Calculated properties

| formula | space group | functional | result | expt. |
|---|---|---|---|---|
| InAlP2 | I-42d | PBEsol | lattice constant a 5.669 Å; lattice constant c 11.301 Å | - |
| NiDySb | F4̄3m | r2SCAN0 | lattice constant a 6.282 Å | a = 6.308 Å (diffraction) |
| δ-YH2 | Fm-3m | HSE06+D3 | lattice constant a 5.120 Å | a = 5.201 Å (295 K, X-ray diffraction) |
| Rh₃Ce | Pm3̄m | vdW-DF2 | lattice constant a 4.204 Å | a = 4.023 Å (diffraction) |
| AuHf | P4/nmm | revTPSS | lattice constant a 3.459 Å; lattice constant c 6.292 Å | a = 3.46 Å (TiCu type (B11)) |
| GaTb₄SbS₉ | Aea2 | BLYP | lattice constant a 13.823 Å; lattice constant b 14.320 Å; lattice constant c 14.633 Å | a = 13.53, b = 13.85, c = 14.05 Å (293 K, diffraction, on the paper's own axes) |
| alpha-Bi₂Se₃ | - | PBE | lattice constant a 4.190 Å; lattice constant c 31.489 Å | a = 4.14, c = 28.6 Å (Sb2Te3 type) |
| rhombohedral perovskite AlPrO₃ | - | AM05 | lattice constant a 5.345 Å; lattice constant c 12.941 Å | a = 5.334, c = 12.97 Å |
| cubic ThO₂ | - | rVV10 | lattice constant a 5.659 Å | a = 5.595 Å (thorianite, fluorite type) |
| Ta₅Ge₃ | I4/mcm | vdW-DF2 | lattice constant a 6.799 Å; lattice constant c 12.346 Å | a = 6.599, c = 12.01 Å (α) |
| KF | Fm3̄m | r2SCAN | lattice constant a 5.315 Å | a = 5.36 Å (rock salt, X-ray diffraction) |
| fcc Ca | Fm-3m | HSE06+D3 | lattice constant a 5.470 Å | a = 5.582 Å (fcc) |